A sheet of beta-GaSe (space group P63/mmc) (4 layers) was studied in r2SCAN+D3(BJ), where its ionization potential equals 5.5 eV. Experimentally, GaSe (P-6m2) has an ionisation energy of 5.4 eV (ultraviolet photoemission in ultrahigh vacuum).
An iodine-for-tellurium substitution (site 2 of 4) in a sheet of BiSbSeTe2 (on 1 of 8 sublattice sites) was studied in PBE+D3(BJ) (remark: doubtful), where its net μ_spin per cell equals 0.129 Bohr magnetons and its largest local magnetic moment (spin contribution) equals 0.017 Bohr magnetons.
The (11-20) surface of ferroelectric LiNbO3 (space group R3c) (5.1 Å film) was studied in HSE06@PBE, where its calculated min. direct gap equals 5.501 eV. Measurements on bulk LiNbO3 (R3c) find a smallest direct gap of 4.0 eV (single crystal, 298 K, direct transition).
GaTeCl (space group Pnnm) was studied in PBE+D3(BJ), where its V/N equals 28 Å3/atom. In experiments on it, the volume is 28.80 Å³/atom (diffraction).
Within DFT-PBE, spinel Si2GeN4 is found to have a V/N of 9 Å3/atom.
Within DFT-PBE, the (10-10) K2Pb2Si2O7 surface (space group P-3) (5.0 Å thick film) is found to have an ionization potential of 4.8 eV.
Within WC, LaSiGeNbO8 (space group I-4m2) (remark: doubtful) is found to have an electron effective mass of 5.71 m_e.
A slab cut parallel to the (110) plane of CaAu2Cd (thickness ~7 Å, Ag replacing the outermost Ca atoms) was studied in DFT (LDA) (remark: doubtful), where its density of states within about 0.2 eV of the Fermi energy equals 0.429 states/eV per atom.
BaPbTi2O6 (space group I4mm) was studied in DFT-PBE, where its V/N equals 14 Å3/atom.
The neutral copper interstitial in GaAlNP (space group P3m1) (36-atom supercell, elemental reference states) was studied in DFT-PBE, where its formation enthalpy equals 1.8 eV.
Within DFT-PBEsol, a thallium-for-cadmium substitution in chalcopyrite CdGeP2 (space group I-42d) (on 1 of 8 sublattice sites) is found to have an a of 5.751 Å, a c lattice constant of 10.89 Å, a mean distance between the dopant and its 4 nearest neighbours of 2.621 Å and a change in average atomic volume of 1.542 %.
Cr2MnO4 (space group Fd-3m) was studied in PW91 (remark: not the ground state), where its largest local magnetic moment (spin contribution) equals 4.334 Bohr magnetons.
Ir2ZnB2 (space group I4/mmm) was studied in MACE-MPA-0 (machine-learned potential), where its V/N equals 11 Å3/atom. In the lab, Ir2ZnB2 (I4/mmm) shows a volume of 11.08 Å³/atom (diffraction).
Within DFT-PBEsol, the (001) surface of TaNb2CN2 (space group Immm) (4.7 Å film) is found to have a WF of 3.7 eV.
the (110) CoNiAl2 surface (space group P4/mmm) (6.1 Å thick film) was studied in DFT-PBE, where its net spin moment equals 0.1 μB/atom.
Within DFT-PBEsol, a nitrogen-for-germanium substitution in Si4GeC3 (space group P-43m) (on 1 of 4 sublattice sites) is found to have an a of 4.575 Å, a mean distance between the dopant and its 4 nearest neighbours of 1.927 Å and a change in average atomic volume of -5.727 %.
Ni2Cu5 (space group C2/m) was studied in DFT-r2SCAN, where its V/N equals 11 Å3/atom.
the (010) Pt2AgCu3 surface (space group Amm2) (7.4 Å thick film) was studied in DFT-r2SCAN (remark: doubtful: it includes the strain energy of another functional's geometry), where its specific surface energy equals 1.6 J/m^2.
Within PW91, the (11-20) hexagonal CdS surface (10.3 Å thick film) (remark: doubtful: it includes the strain energy of another functional's geometry) is found to have a specific surface energy of 0.3 J/m^2.
Na2TaNbO6 (space group R3) was studied in DFT-PBE, where its mixing energy relative to NaNbO3 and NaTaO3 in the R3c structure equals 2.253 meV atom⁻¹.
the (100) Li9Al4 surface (space group P-1) (8.7 Å thick film) was studied in DFT-PBE, where its average nearest-neighbour interatomic distance equals 2.687 Å, its geometric slab thickness excluding atomic radii equals 8.502 Å and its closest atom–atom distance equals 2.611 Å.
K2FCl (space group Pma2) was studied in HSE06@PBE, where its calculated electronic band gap equals 6.5 eV.
Within DFT-PBEsol, the (0001) surface of Ag (space group R-3m) (14.0 Å film) is found to have a density of states within about 0.2 eV of the Fermi energy of 0.298 states/eV per atom.
Within SevenNet-l3i5 (machine-learned potential), Zr2TiN3 (space group P-3m1) is found to have an enthalpy of formation of -1.7 eV atom⁻¹.
An ultrathin sheet of HfTaSe4 was studied in DFT-PBE, where its a equals 3.619 Å, its unit-cell parameter b equals 6.295 Å, its average nearest-neighbour interatomic distance equals 2.630 Å, its vertical height h between the lowest and highest atoms equals 3.258 Å and its Ta–neighbour distance averaged over the 6 closest atoms equals 2.624 Å.
Lead on a lattice site in Mo (space group Im-3m) (on 1 of 32 sublattice sites) was studied in DFT-PBE, where its density of states within about 0.4 eV of the Fermi energy equals 0.616 states/eV per atom.
An ultrathin sheet of WMoS2Se2 (space group Pm) (1L nanosheet) was studied in PBE+D3(BJ), where its ionization potential equals 5.4 eV.
IrCuAl4 (space group R-3m) was studied in PET-OMAD-S (machine-learned potential), where its enthalpy of formation equals -0.4 eV atom⁻¹.
Ni3Sn4 (space group C2/m) was studied in DFT-PBEsol, where its a equals 12.12 Å, its unit-cell parameter b equals 4.034 Å, its c lattice constant equals 5.188 Å, its mass density equals 8.839 g/cm^3, its average nearest-neighbour interatomic distance equals 2.571 Å and its angle β between the conventional lattice vectors a and c equals 105.4 degrees. When it is measured, a = 12.214, b = 4.06, c = 5.219 Å (diffraction, on the paper's own axes) and the density is 8.65 g/cm³ (298 K).
TaWAl6 (space group P4/mmm) was studied in DFT-PBEsol (remark: doubtful), where its density of states within about 0.4 eV of the Fermi energy equals 0.371 states/eV per atom.
In2GaAlN4 (space group Pm) was studied in DFT (LDA), where its V/N equals 13 Å3/atom.
Within HSE06@PBE, the (001) c-Na3SbS4 surface (17.8 Å thick film) is found to have a calculated electronic band gap of 3.1 eV.